Computed values

compound; space group; system; method; remark; result; experimental value
Ir₂Ga₂Ge; Pbcn; -; HSE06; -; computed VBM–CBM gap 0.00 eV; -
yttrium trihydride (YH₃); I4/mmm; -; r2SCAN; -; formation energy per atom -0.63 eV atom⁻¹; YH3 (P-3c1): formation enthalpy -0.694 eV/atom (298.15 K)
Ba₂YBiO₆; R3̄; -; PBEsol; -; volumetric mass density 7.11 g/cm3; -
LaBeON; I2₁2₁2₁; -; r2SCAN; -; volumetric mass density 6.17 g/cm3; -
Dion–Jacobson KSr₂Nb₃O₁₀; -; -; HSE06; -; computed VBM–CBM gap 2.92 eV; -
Rb₃TeF; Pm3̄m; -; HSE06; -; computed VBM–CBM gap 3.03 eV; -
ordered Mg₂.₅Cd₀.₅TeO₆; P1; -; a calculation of effective masses (r2SCAN on PBE0's structure, without spin-orbit coupling); -; "electron effective mass in the lightest direction 0.37 mₑ; maximum directional electron effective mass 0.41 mₑ; conduction-band density of states effective mass 0.39 mₑ; interband spacing to the next-higher band at the electron band edge 1.99 eV; minimum interband spacing to the next-higher band over near-edge electron states 1.88 eV; magnitude of the exchange splitting of the conduction band edge 0.00 eV"; -
Be₂VO₃F₃; I2₁2₁2₁; -; r2SCAN; -; volume per atom 14.7 Å³ per atom; -
CASN (CaAlSiN₃); Cc; -; r2SCAN; -; "volumetric mass density 3.30 g/cm3; cohesive energy per atom 5.47 eV atom⁻¹"; CaAlSiN3 (Cmc21): density 3.26 g/cm³ (Eu2+-activated phosphor)
PbO; Pbcm; -; HSE06; -; total magnetic moment per atom 0.00 Bohr magnetons per atom; -
NaVF₆; P312; -; r2SCAN; -; "largest squared coupling factor of the longitudinal thickness mode 0.0 %; maximum longitudinal piezoelectric constant e33 0.02 C m⁻²; largest thin-film transverse piezoelectric coefficient e31,f 0.25 C m⁻²; max. harvester FoM e31,f²/ε 1.5 GPa; hydrostatic piezoelectric strain constant 0.0 pC/N"; -
KCu₂S₂; C2/m; -; PBE; -; total magnetic moment per atom 0.00 Bohr magnetons per atom; -
enargite-type copper selenophosphate; -; temperature: 300; Boltzmann equation in PET-MAD, on a structure that the potential relaxed and DFT didn't; -; "mean LTC at 300 K (phonon Boltzmann equation, machine-learned force field) 2.91 W/m-K; κph at 300 K along the most thermally conductive direction, from the BTE using a machine learning potential (MLP) 3.17 W/m-K; smallest eigenvalue of κ_lat (ML potential, phonon BTE, T = 300 K) 2.59 W/m-K; ratio of maximum to minimum directional lattice thermal conductivity at 300 K from the Boltzmann transport equation with a machine learning interatomic potential 1.22; direction-averaged LTC in the isotopically pure limit at 300 K (MLP-based phonon BTE) 2.92 W/m-K; average phonon linewidth as a percentage of frequency at 300 K from a BTE calculation with a machine learning potential (MLP) 3.4 %"; -
ScMnB₂; Pnma; -; r2SCAN; -; "maximum local magnetic moment 2.24 μB; magnetization 0.00 T; unsigned degree of spin polarisation at EF 0.0 %; ferromagnetic stabilization energy relative to the lowest competing magnetic order -32 meV per magnetic atom"; -
holmium orthovanadate (HoVO₄); I4₁/a; -; PBEsol; 4f levels left out; computed VBM–CBM gap 2.70 eV; HoVO4 (I41/amd): band gap 3.79 eV (optical absorption)
Zr₂Nb₃Al; P6₃/mmc; -; r2SCAN; the magnetic order is undecided; total magnetic moment per atom 0.08 Bohr magnetons per atom; -
NaTbW₂O₈; P1; -; HSE06; 4f levels left out; computed VBM–CBM gap 5.04 eV; -
K₂In₂Al₃F₁₃; P2/m; -; HSE06; -; computed VBM–CBM gap 4.35 eV; -
K₃Y(BO₃)₂; P3̄m1; -; r2SCAN; -; total magnetic moment per atom 0.00 Bohr magnetons per atom; -
thallium fluoroberyllate (Tl₂BeF₄); P3; -; G0W0 with spin-orbit coupling; -; computed VBM–CBM gap 5.21 eV; -
Cs₂LiGaF₆; Fm3̄m; -; r2SCAN; -; volume per atom 15.6 Å³ per atom; Cs2LiGaF6 (P-3m1): volume 17.20 Å³/atom (diffraction)
Sr2SnGeO6; I4/m; -; HSE06; -; computed smallest valence-to-conduction band separation at the same k-point 2.99 eV; -
LiBaH3; Pm-3m; -; the Wannier-Mott model (on r2SCAN's masses and permittivity); -; "exciton binding energy Eb (Wannier–Mott model) 0.152 eV; Wannier exciton Bohr radius aX 10.6 Å"; -
Si₁₀N₁₃; P6̄; -; r2SCAN+rVV10; -; "volumetric mass density 3.30 g/cm3; E_hull (compound itself excluded from the hull) 96 meV atom⁻¹; cohesive energy per atom 6.04 eV atom⁻¹"; -
Li₂MgB₂; R3̄m; -; r2SCAN+rVV10; -; computed VBM–CBM gap 0.00 eV; -
Al₉BAsN₉; P3m1; -; r2SCAN+rVV10; -; total magnetic moment per atom 0.00 Bohr magnetons per atom; -
MgRh₄Ir₄; I4/mmm; -; PBEsol; -; total magnetic moment per atom 0.00 Bohr magnetons per atom; -
L10 PdHg; -; -; phonons alone in r2SCAN, at 300 K; -; electron mean free path λ at 300 K (r2SCAN) 30.4 nm; -
RbCuO; Cmcm; -; an independent-particle absorption spectrum (r2SCAN, shifted to HSE06's gap); -; "independent-particle electronic dielectric constant 3.44; long-wavelength birefringence in the independent-particle approximation 0.335; static refractive index in the independent-particle approximation 1.86; computed optical absorption edge minus bandgap 0.07 eV"; -
InZrCl₄F; C2/m; -; r2SCAN+rVV10; -; total magnetic moment per atom 0.00 Bohr magnetons per atom; -
Rb(AsF₃)(BF₄); R3; -; r2SCAN; -; "volumetric mass density 3.08 g/cm3; E_hull (compound itself excluded from the hull) 43 meV atom⁻¹; cohesive energy per atom 4.41 eV atom⁻¹"; -
In₃PO₄; P6₃; -; r2SCAN+rVV10; -; total magnetic moment per atom 0.00 Bohr magnetons per atom; -